Relaxed structures from a DFT study of Cr on Hf's site in HfO2 (Pca21)

They can include metastable forms and reference structures, such as a clean host or a free molecule. Learned potentials proposed many of the starting structures, and made any amorphous part.

A periodic cell (CrHf31O64, charge -1, atomic moments summing to 2.7 μB), relaxed in r2SCAN with forces of up to 0.19 eV/Å left:
96
Lattice="10.4923 0 0 5.2462 -10.0601 0 5.2462 0 -10.1175" pbc="T T T"
Hf 18.57 -6.253 -10.097
Hf 13.276 -6.209 -10.105
Hf 15.921 -3.871 -10.115
Cr 10.814 -8.764 -9.897
O 14.523 -9.868 -8.864
O 19.805 -9.816 -8.914
O 11.907 -0.185 -8.869
O 6.649 -0.129 -8.867
O 11.91 -5.207 -8.839
O 17.159 -5.223 -8.844
O 9.286 -4.816 -8.839
O 14.531 -4.833 -8.842
O 16.444 -7.887 -8.308
O 8.568 -7.17 -8.262
O 13.822 -7.193 -8.297
O 5.954 -2.836 -8.317
O 11.201 -2.849 -8.314
O 8.555 -2.152 -8.299
O 13.823 -2.145 -8.293
O 11.2 -7.856 -8.244
Hf 12.955 -8.879 -7.579
Hf 18.207 -8.887 -7.615
Hf 10.309 -6.165 -7.561
Hf 15.573 -6.201 -7.58
Hf 7.688 -3.846 -7.584
Hf 12.948 -3.839 -7.576
Hf 10.316 -1.169 -7.603
Hf 5.073 -1.131 -7.63
O 9.088 -9.862 -6.346
O 14.336 -9.871 -6.341
O 6.444 -5.213 -6.313
O 11.696 -5.202 -6.308
O 9.064 -4.836 -6.307
O 14.318 -4.838 -6.311
O 6.463 -0.187 -6.336
O 11.715 -0.192 -6.348
O 7.177 -7.89 -5.789
O 12.423 -7.888 -5.763
O 15.039 -7.204 -5.778
O 7.163 -2.861 -5.773
O 12.413 -2.852 -5.772
O 4.549 -2.166 -5.788
O 9.798 -2.174 -5.799
O 9.799 -7.19 -5.75
Hf 10.67 -8.885 -5.056
Hf 15.926 -8.896 -5.075
Hf 8.055 -1.181 -5.063
Hf 13.302 -1.169 -5.066
Hf 8.038 -6.216 -5.036
Hf 13.302 -6.205 -5.035
Hf 5.414 -3.851 -5.04
Hf 10.666 -3.841 -5.027
O 9.281 -9.879 -3.804
O 14.539 -9.873 -3.831
O 6.675 -5.215 -3.781
O 11.92 -5.22 -3.786
O 9.299 -4.862 -3.785
O 14.549 -4.865 -3.77
O 6.665 -0.201 -3.804
O 11.906 -0.185 -3.819
O 5.948 -7.892 -3.267
O 3.324 -2.187 -3.262
O 8.586 -2.207 -3.296
O 11.18 -7.898 -3.249
O 8.554 -7.213 -3.219
O 13.817 -7.213 -3.23
O 5.948 -2.858 -3.241
O 11.199 -2.863 -3.229
Hf 7.646 -8.908 -2.49
Hf 12.945 -8.911 -2.526
Hf 5.077 -6.257 -2.469
Hf 10.313 -6.221 -2.518
Hf 7.703 -3.854 -2.523
Hf 12.945 -3.867 -2.509
Hf 5.063 -1.174 -2.531
Hf 10.315 -1.146 -2.495
O 14.208 -10.007 -1.371
O 9.074 -9.865 -1.269
O 6.454 -5.219 -1.25
O 11.698 -5.238 -1.262
O 9.068 -4.853 -1.258
O 1.244 -0.247 -1.289
O 6.403 -0.186 -1.268
O 3.832 -4.878 -1.246
O 7.141 -7.902 -0.671
O 12.407 -7.903 -0.715
O 4.57 -7.257 -0.656
O 9.773 -7.204 -0.708
O 1.933 -2.886 -0.702
O 7.157 -2.85 -0.729
O 4.519 -2.181 -0.73
O 9.787 -2.209 -0.717
Hf 10.656 -8.89 -0.004
Hf 5.419 -3.848 0.001
Hf 2.76 -1.152 -0.019
Hf 8.054 -1.158 -0.013
